With LDA, we obtain for Al₅As₃GaP₃ (Pmm2) a volume of 21.1 Å³ per atom.
With MACE-MPA-0+D3(BJ) (machine-learned potential), we obtain for the aluminum indium nitride AlIn₂N₃ (Cmc2₁) a volume of 13.7 Å³ per atom.
With PET-OMAD-S+D3(BJ) (machine-learned potential), we obtain for InTeI (P21/c) (remark: doubtful: it relaxed to a cell whose proportions differ from the given one's by over 8%) a volume of 34.3 Å³ per atom. In experiments on InTeI (P21/c), the volume is 38.96 Å³/atom (diffraction).
Calculations on Ge2NbTiO8 (C222) with MACE-MPA-0 (machine-learned potential) yield a volume of 12.2 Å³ per atom.
Calculations on AlAsGaInSb₂ (Cm) with MACE-MPA-0 (machine-learned potential) yield a volume of 29.7 Å³ per atom.
Calculations on TaN (P-62m) with PBEsol yield a volume of 11.2 Å³ per atom. Measurements on it find a volume of 11.34 Å³/atom (diffraction).
Calculations on Br₃ClH₈Li₄O₄ (Pm) with MACE-MPA-0 (machine-learned potential) yield a volume of 13.2 Å³ per atom.
Calculations on GeHfSi₃Ti (C2) with r2SCAN yield a volume of 15.5 Å³ per atom.
Calculations on the titanium molybdenum carbide TiMoC (P3m1) with PBEsol yield a volume of 12.3 Å³ per atom.
Calculations on NbAs (I41md) with PET-OMAD-S (machine-learned potential) yield a volume of 17.2 Å³ per atom. When it is measured, the volume is 17.39 Å³/atom (diffraction).
With PET-OMAD-S (machine-learned potential), we obtain for LiCuPb intermetallic (P6₃/mmc) a volume of 17.7 Å³ per atom.
With PET-OMat-S (machine-learned potential), we obtain for AlCu intermetallic (C2/m) (remark: doubtful: it relaxed to a cell whose proportions differ from the given one's by over 8%) a volume of 13.5 Å³ per atom.
With PBE+D3(BJ), we obtain for zinc-blende magnesium oxide a volume of 11.9 Å³ per atom. Experimentally, MgO (Fm-3m) has a volume of 9.44 Å³/atom (diffraction).
Calculations on the cobalt copper silicide CoCuSi₂ (Pmc2₁) with PBEsol yield a volume of 12.2 Å³ per atom.
Calculations on the indium scandium gallium oxide InSc₂GaO₆ (R3) with PBEsol yield a volume of 11.4 Å³ per atom.
Calculations on Ge₄Pb₃Si (P4̄3m) with PET-OMAD-S (machine-learned potential) yield a volume of 28.7 Å³ per atom.